Simulation summary

[HISS] Ga7P3As2Sb2 (space group R3m), +3.6% shear strain between [11-20] and [0001]: computed smallest direct gap = 0.680 eV, energy relative to the unstrained cell = 4.242 meV/atom, shear stress = 1.639 GPa
[DFT (r2SCAN)] Cd3HgS3Se (space group R3m): formation energy = -0.66 eV per atom
[DFT (r2SCAN)] monoclinic YCuS2 (space group P2/m): volume = 20.4 Å³ per atom [experiment: YCuS2 (Pnma): volume 21.06 Å³/atom (diffraction)]
[MACE-MPA-0 (machine-learned potential)] orthorhombic magnesium metatitanate (space group Cmcm): lowest optical phonon at the zone centre (negative if imaginary) = -104.3 cm⁻¹
[DFT (r2SCAN)] ZrPtSn (space group F-43m), -1.5% uniaxial strain along [001] (remark: without LO-TO splitting): highest zone-center phonon frequency = 200 cm⁻¹
[mBEEF] trigonal CsScCdF6 (space group P312): formation energy = -3.38 eV per atom
[DFT-LDA] NiAsS4 (space group C2/m) (remark: without LO-TO splitting): highest zone-center phonon frequency = 369 cm⁻¹
[DFT (PBEsol)] Ca4Ta2O9 (space group P63/m) (remark: without LO-TO splitting): highest zone-center phonon frequency = 807 cm⁻¹
[DFT-LDA] monoclinic InBPSb (space group P2_1/m): formation energy = 0.24 eV per atom
[hybrid DFT (HSE06)] rhombohedral CaIn2PbBr6 (space group R3), +3% uniaxial strain along [0001]: computed band gap = 3.82 eV
[DFT (PBEsol)] rhombohedral Zr2Ir3Al2 (space group R-3m) (remark: without LO-TO splitting): highest zone-center phonon frequency = 351 cm⁻¹
[DFT (r2SCAN)] tetragonal MgBeSe2 (space group P-4m2) (remark: doubtful: the cell and its end members may not have kept one structure): energy of mixing from MgSe and BeSe in the F-43m structure = 75.13 meV/atom
[rVV10] hexagonal zirconium(IV) selenide (space group P6_3mc): volume = 26.4 Å³ per atom
[hybrid DFT (HSE06)] Cd2Zn3S3Te2 (space group Cm): volume = 25.4 Å³ per atom
[MS1] Ca3SeC3 (space group Cmmm), +1% uniaxial strain along [010]: energy relative to the unstrained cell = 0.995 meV/atom, uniaxial stress, positive in tension = 1.648 GPa
[DFT (PBEsol)] monoclinic BaSr2Tl3S3Cl3 (space group Cm) (remark: without LO-TO splitting): highest zone-center phonon frequency = 218 cm⁻¹